Calculated properties

Formula, Symmetry, System, Functional, Result, measured
ZnSc2Si, "P4/mmm, #123", pressure: 6 GPa, DFT-LDA, density of states N(E) averaged over approximately EF ± 0.2 eV 0.598 states/eV per atom; mean magnitude of the group velocity on the Fermi surface 2.876 10⁵ m/s, -
Ga2O3 (gallium(III) oxide), "R-3, #148", uniaxial strain ε = +2.4% along [0001], SevenNet-0 (machine-learned potential), strain energy 3.748 meV atom⁻¹; uniaxial stress (tension positive) 4.737 GPa, -
ordered Sn0.5Si0.5O2, "Cmmm, #65", +1.5% isotropic strain within the (010) plane, PW91, mean atomic volume 11 Å³/atom, -
ordered Ti0.25Hf0.5Zr0.25Si, "Pmmm, #47", -, PET-OMat-S (machine-learned potential), formation energy from the elements -0.5 eV atom⁻¹, -
siderite (iron carbonate), "R-3c, #167", uniaxial strain ε = -1.5% along [1-100], r2SCAN meta-GGA, density of states N(E) averaged over approximately EF ± 0.2 eV 0.827 states/eV per atom; spin polarization near EF -100 %; maximum local spin moment 3.675 Bohr magnetons; strain energy 1.183 meV atom⁻¹; uniaxial stress (tension positive) -2.371 GPa, "unstrained FeCO3 (calcite type, R-3c): ordered moment = 5 μB (for Fe, neutron diffraction)"
Ga2InAs2Sb, "Imm2, #44", -, DFT (PBEsol), lowest Γ-point phonon frequency excluding acoustic modes (imaginary reported as negative) 44.26 cm⁻¹, -
AgRb5Te3, "P-62m, #189", -, PBE+D3(BJ), average electron effective mass 0.25 m_0, -
GeScInSe4, "I-4m2, #119", -, DFT (PBEsol), length of lattice vector a 5.473 Å; c 10.94 Å; ρ 5.555 g/cm³; mean distance to the closest neighbouring atom 2.694 Å; minimum first-shell coordination distance d_min of Sc 2.684 Å; longest Sc–neighbour distance in the first coordination sphere 2.737 Å, -
BaFCl, "P4/nmm, #129", with the lattice vectors of BaFBr, DFT (PBE), static dielectric constant κ 15, -
ordered Ba0.5Sr0.5TiO3, "R3m, #160", -2.4% biaxial (0001) strain at constant perpendicular cell length, DFT (PBE), calculated lowest direct bandgap 2.096 eV, "Ba0.5Sr0.5TiO3 (alloy, Pm-3m): smallest direct gap = 3.96 eV (film, optical transmittance)"
InGaAs2, Aem2, -, mBJ, calculated lowest direct bandgap 0.914 eV, "Ga0.5In0.5As (alloy, F-43m): band gap = 0.72 eV (polycrystal, 300 K, direct, n = 5e16 to 2.5e18 cm-3, photoconductivity)"
Pb3STe2, "I4/mmm, #139", -, DFT (PBE), mean atomic volume 33 Å³/atom, -